Computed values

Within N12, CsRb2KH4 (P4/mmm) (-4.5% biaxial strain in the (001) plane) is found to have a total energy per atom referenced to zero strain of 12.30 meV atom⁻¹ and a direction-averaged in-plane stress σ<sub>ip</sub> (positive for tension) of -1.611 GPa.
Within LAK, Y3InS (Pm-3m) is found to have an E<sub>form</sub> of -1.0 eV per atom.
InSi2HS (P3m1) was studied in PBEsol on HSE06 bands + spin-orbit coupling, where its μ<sub>e</sub> along c at room temperature equals 272.1 cm2/V·s, its directionally averaged hole mobility at room temperature equals 62.66 cm2/V·s, its 300 K ab-plane hole mobility μ<sub>h</sub> equals 93.93 cm2/V·s and its μ<sub>h</sub> along c at room temperature equals 0.138 cm2/V·s.
Co<sub>2</sub>N (dicobalt nitride) (Pnnm) (strained +3.6% in shear between [001] and [100]) was studied in hybrid DFT (HSE06) (remark: without LO-TO splitting), where its highest Γ-point phonon frequency equals 649 cm-1.
Within optPBE-vdW, Au2 Sn2 Sr1 (I4/mmm) is found to have a lowest zone-centre optic mode frequency (negative when imaginary) of 22.54 cm-1.
Within r2SCAN+D3(BJ)-ATM, Ag2 Mg1 S4 Sn1 (P-42m) is found to have an effective mass of electrons of 0.20 m0.
In1 N4 Sc1 Y2 (Pmmm) was studied in DFT (r2SCAN), where its a-axis lattice constant equals 3.376 Å, its unit-cell edge length b equals 4.739 Å, its c equals 6.730 Å, its theoretical density equals 6.069 g/cc, its average nearest-neighbor distance ⟨d<sub>NN</sub>⟩ equals 2.351 Å and its distance from indium to the closest atom in its first coordination shell equals 2.370 Å.
ZnGePAs (R3m) (at 2 GPa) was studied in hybrid DFT (HSE06), where its calculated band gap E<sub>g</sub> equals 0.0 eV.
Within MACE-MPA-0+D3(BJ) (machine-learned potential), Au1 B1 Ge1 O4 (I-4) is found to have a K<sub>0</sub> of 142 GPa.
Within DFT-PBEsol, ordered Mg<sub>0.5</sub>Hg<sub>0.5</sub>S (R3m) is found to have a K<sub>0</sub> of 59 GPa.
Experiment gives unstrained LaGaO3 (Pnma) a band gap of 4.4 eV. Within HISS, orthorhombic lanthanum gallium oxide (Pnma) (-1.5% equibiaxial strain in (001)) is found to have a calculated minimum vertical band gap of 6.211 eV.
In the lab, unstrained ZrO2 (phase not stated) shows a refractive index of 2.1 (at 633 nm). anatase-type zirconium(IV) oxide (+1.2% equibiaxial strain in (110)) was studied in HSE06+BSE, where its lowest direct exciton binding energy equals 0.533 eV, its first bright exciton energy E<sub>X</sub> equals 5.210 eV and its RI at 589 nm (incl. excitons) equals 2.152.
Within MACE-MPA-0 (machine-learned potential), Ag2AuZn3 (R-3m) is found to have an arithmetic mean of the Voigt and Reuss shear moduli of 31.15 GPa, a modulus of elasticity (Hill average) of 83.56 GPa, an elastic stiffness coefficient c<sub>11</sub> of 121.2 GPa, an elastic stiffness coefficient c<sub>12</sub> of 62.73 GPa, an elastic stiffness coefficient c<sub>13</sub> of 68.28 GPa and an elastic stiffness coefficient c<sub>33</sub> of 156.4 GPa.
Within DFT-PBEsol, Ag4 Hf1 Mg1 (Cmmm) is found to have a V/N of 18 Å³/atom.
Br5 Ca2 Cl1 In1 Tl1 (P1) was studied in DFT-PBEsol, where its effective mass of electrons equals 0.88 m0.
Within rVV10, TiPt2Se5Te (Cm) (at 6 GPa) (remark: without LO-TO splitting) is found to have a highest Γ-point phonon frequency of 309 cm-1.
Br1 Cl2 Nb1 O1 (C2/m) (at a pressure of 2 GPa) was studied in DD-r2SCANH, where its calculated band gap E<sub>g</sub> equals 3.7 eV.
SrSnSO6 (P312) was studied in r2SCAN+rVV10, where its E<sub>form</sub> equals -1.8 eV per atom.
Within OFR2, Al2 Nb1 Ni1 (P4/mmm) is found to have an E<sub>form</sub> of -0.4 eV per atom.
Co4 P4 S3 Se1 (R3) was studied in DFT (r2SCAN), where its orientationally averaged electronic relative permittivity ε<sub>r</sub>,∞ equals 17.59 and its mean long-wavelength refractive index equals 4.194.
Ag2 Al2 Cu3 (C2/m) was studied in vdW-DF, where its E<sub>form</sub> equals -0.1 eV per atom.
Within SG4, Zn1 Zr3 (Pm-3m) is found to have a DOS within ~0.2 eV of E<sub>F</sub> of 0.906 states/eV per atom, a direction-averaged Drude plasma frequency of 3.741 eV and a direction-averaged ρλ of 14.41 10⁻¹⁶ Ω m².
ZrCdAg2 (I-4m2) was studied in DFT (r2SCAN), where its calculated band gap E<sub>g</sub> equals 0.0 eV.
Within DFT (r2SCAN), ordered Zr<sub>0.75</sub>Ti<sub>0.25</sub>Se<sub>2</sub> (Cm) is found to have a hole eff. mass (directional harmonic avg.) of 0.322 m0, an arithmetic mean of the Voigt and Reuss shear moduli of 27.98 GPa, a modulus of elasticity (Hill average) of 72.42 GPa, a highest phonon frequency at q = 0 for the cell used in the calculation of 260.5 cm-1, a ν<sub>H</sub> of 0.294 and an aggregate compressional wave velocity V<sub>P</sub> of 4.097 km s⁻¹.